First-principles data

BaPtPdAl2 (space group Cmme, no. 67) by v2-sregTM → density of states within about 0.2 eV of the Fermi energy 0.628 states/eV per atom
Zr2VCN2 (space group Imm2), (010) surface, 6.7 Å film by r²SCAN (remark: doubtful: it includes the strain energy of another functional's geometry) → surface formation energy 1.2 J/m²
beta-KSiH3 (space group Pnma) by HSE06 → a-axis length 8.838 Å, b-axis lattice constant 5.411 Å, lattice constant c 6.860 Å [lab value: a = 8.8, b = 5.416, c = 6.823 Å (diffraction, on the paper's own axes)]
Mg2PtSn (space group P63/mmc), (0001) surface, 16.9 Å film by mTASK (remark: doubtful) → electron work function 1.5 eV
EuSeO3Cl (space group Pnma, no. 62), neutral oxygen monovacancy (2-fold site), 24-atom cell, chemical potentials of the pure elements by HSE06 (remark: doubtful: it includes the strain energy of another functional's geometry) → E_form 3.0 eV
YAuO(1 0 0) surface (space group P4/nmm, no. 129), thickness t = 5.7 Å by PBEsol → surface formation energy 1.1 J/m²
Nb2WTiO8 (space group Cmmm, no. 65) by HSE06 (remark: doubtful: it includes the strain energy of another functional's geometry) → ΔH_f -2.5 eV per atom
SnPtGe(1 1 0) surface (space group F-43m, no. 216), thickness t = 11.0 Å by r²SCAN → mean distance to the closest neighbouring atom 2.638 Å, vertical distance between the film's topmost and bottommost nuclei 9.232 Å, minimum nearest-neighbour distance 2.480 Å
Fe2GaB2 (space group Cmmm, no. 65) by PBEsol → magnetic moment 0.5 Bohr magnetons per atom
VRh2Pt(1 0 0) surface (space group Ama2, no. 40), thickness t = 8.6 Å by r2SCAN+SOC → theoretical energy band gap 0.0 eV
Co2Pd3Ni (space group P3m1) by PBEsol → softest optical mode frequency at q = 0 (negative if unstable) 51.14 1/cm
4M-yttrium fluoroselenide, antimony atom occupying a selenium lattice site (site 4 of 4), 1 of 16 replaced by r²SCAN → substitution energy E_sub 3.8 eV
Nb2NiGe2 (space group C2/m) by PBEsol → density of states within about 0.2 eV of the Fermi energy 0.308 states/eV per atom
SrMg2Pd (space group Cmcm), La substituting for Sr, 1 in 8 by r2SCAN+SOC → density of states within about 0.4 eV of the Fermi energy 0.543 states/eV per atom
NbPtSi (space group Pnma), (001) surface, 14.7 Å film by r2SCAN+rVV10 → electron work function 4.6 eV
MgPd5Te (space group P4/mmm, no. 123), iodine atom occupying a tellurium lattice site, 1 of 4 replaced by PBEsol → density of states within about 0.4 eV of the Fermi energy 0.324 states/eV per atom